Computed values

MgTiGe3O9 (R-3) | r²SCAN | magnetic moment 0.0 μB/atom
rhombohedral lanthanum aluminum oxide (R$\bar{3}$c) | HSE06 | bulk modulus in HSE06 200 GPa | shear modulus in HSE06 107 GPa | Young's modulus in HSE06 272 GPa [measured: bulk modulus = 190 GPa]
ScReC$_2$ (P6$_3$/mmc), (10$\bar{1}$4) surface plane | r²SCAN | work function 3.8 eV
Rh$_3$Ga$_4$ (P4/mmm), (201) surface plane | r2SCAN+rVV10 | surface energy 1.6 J/m2
Ra$_2$MgH$_2$O$_2$ (I4/mmm) | HSE06 | volume 18 Å³/atom
α-selenium nitride, (10$\bar{1}$) surface plane | r2SCAN+rVV10 | surface energy 0.2 J/m2
Zr$_{19}$TiSnSb$_{12}$N$_3$ (P312), temperature: 300 | self-consistent phonons (a learned potential corrected by r2SCAN, on DFT's structure as the potential relaxed it when warm) | lowest static frequency in the superlattice at 300 K by SCPH in a potential corrected to r2SCAN 13 cm⁻¹ | static frequency of the softest mode that doubles the cell at 300 K by SCPH in a potential corrected to r2SCAN 13 cm⁻¹ | static frequency of the lowest optical mode at Γ at 300 K by SCPH in a potential corrected to r2SCAN 40 cm⁻¹ | anharmonicity σ, with zero-point motion, at 300 K by SCPH in a potential corrected to r2SCAN 0.20 | volume at 300 K by SCPH in a potential corrected to r2SCAN 20.72 Å³ per atom | vibrational free energy at 300 K by SCPH in a potential corrected to r2SCAN -21.8 meV per atom
BaCa$_2$O$_3$ (P$\bar{3}$m1), (10$\bar{1}$3) surface plane | r²SCAN | surface energy 0.7 J/m2
half-Heusler MgPdSb (F$\bar{4}$3m), (110) surface plane | RPBE | adsorption energy of H by RPBE 0.02 eV
MgMnW3N5 (magnesium manganese tungsten nitride) (Cm) | r²SCAN | largest atomic moment 3.39 μB | magnetisation 0.00 T | size of the spin polarisation at Fermi level 0.00 % | lead of parallel spins over the best other order -179 meV per magnetic atom
Ag$_2$Al$_2$TeS$_3$ (C2), (001) surface plane | band alignment (HSE06, as a correction to r2SCAN+rVV10) (remark: from the mean of two faces 0.4 eV apart) | limiting barrier from rutile TiO2 by HSE06 -1.91 eV | barrier for holes from rutile TiO2 by HSE06 -1.91 eV | barrier for electrons from rutile TiO2 by HSE06 at the most stable face 1.14 eV
NaInGeO$_4$ (Pnma) | r²SCAN | shear modulus 55 GPa | Young's modulus 141 GPa